First-principles data

| Formula | Symmetry | System | expt. | Functional | Remark | Formation energy [eV per atom] |
|---|---|---|---|---|---|---|
| Cs4Pd2Te3Se | Cmc21 | Cm order with 50% unlike pairs | - | HSE06 | - | -1.0 |
| trigonal SrIr₂O₆ | P3̄1m, no. 162 | - | - | HSE06 | doubtful: it includes the strain energy of another functional's geometry | -1.2 |
| orthorhombic Sc₃RhCu₂Ge₃ | Amm2, no. 38 | - | - | SevenNet-l3i5 (machine-learned potential) | - | -0.8 |
| tetragonal Ta₂Co₂AlAs | I4̄2d, no. 122 | - | - | vdW-DF2 | - | -0.4 |
| monoclinic Ca₂Ag₂Ni₇Au | Pm, no. 6 | - | - | MS-PBEl | doubtful: it includes the strain energy of another functional's geometry | 0.0 |
| hexagonal ScTiZr₆ | P6̄m2, no. 187 | - | - | SCAN | doubtful: it includes the strain energy of another functional's geometry | 0.0 |
| tetragonal Ni₃In | I4/mmm, no. 139 | - | Ni3In (P63/mmc): formation enthalpy -47.1 kJ/mol, or -0.122 eV per atom (at 298 K) | OFR2 | - | -0.1 |
| monoclinic MnAu₃Mg | P2₁/m, no. 11 | - | - | r²SCAN | - | -0.4 |
| rhombohedral ZnMoH₆ | R3̄m, no. 166 | - | - | r²SCAN | - | 0.5 |
| trigonal Ge₃SSe₃Te₂ | P3m1, no. 156 | - | - | HSE06+D3(BJ) | doubtful: it includes the strain energy of another functional's geometry | -0.1 |
| Ta2B | I4/mcm | - | - | RPA@r²SCAN | - | -0.6 |
| ZrNb3Fe | R3m | - | - | r²SCAN | - | 0.2 |
| MoRu8 | I4/mmm | - | - | PBEsol | - | 0.1 |
| triclinic Ba₂SrCaSe₃S | P1, no. 1 | - | - | PBEsol | - | -2.1 |
| HoNi4Zn4Al4 | I4/mmm | - | - | PBE | - | -0.4 |
| tetragonal SmMnGa | P4/nmm, no. 129 | - | - | PBEsol | - | -0.2 |
| TaIrCo2 | Amm2 | - | - | SOGGA | doubtful: it includes the strain energy of another functional's geometry | -0.4 |
| tetragonal Nb₃Mo₂Al | P4/mmm, no. 123 | - | - | MACE-MPA-0 (machine-learned potential) | - | -0.1 |
| trigonal Sr₃NbFe₂Se₉ | P3̄m1, no. 164 | - | - | PBEsol | - | -0.8 |
| tetragonal HfRhIn₅ | P4/mmm, no. 123 | - | - | r²SCAN+rVV10 | - | -0.3 |
| trigonal Au₂Al₃ | P3̄m1, no. 164 | - | - | PET-OMAD-S (machine-learned potential) | - | -0.3 |
| rhombohedral ZrSe₂ | R3̄m, no. 166 | - | - | vdW-DF2 | - | -1.4 |
| rhombohedral RbScSSe | R3m, no. 160 | - | - | r²SCAN | - | -1.9 |
| In3Al2AsSb4 | Imm2 | - | - | r²SCAN+D3(BJ) | - | -0.2 |